DFT results

formula  space group  case  functional  theoretical smallest direct gap [eV]  experimental value
C6H2F4  P21/c  -  DD-RSH-CAM  7.706  -
Ga2TeSe  P-3m1  8 GPa  HSE06+D3  1.330  GaTe0.5Se0.5 (alloy, monoclinic, C2/m): band gap = 1.8 eV (nanostructure, photoluminescence)
Al8P5As3  Amm2  cell parameters taken from Al8P5Sb3  DD-r2SCANH  2.546  -
ZrO2  I41/amd  cell parameters taken from PbO2  GGA-PBEsol  3.556  unstrained ZrO2 (monoclinic, P21/c): smallest direct gap = 5.3 eV (electron energy loss spectroscopy)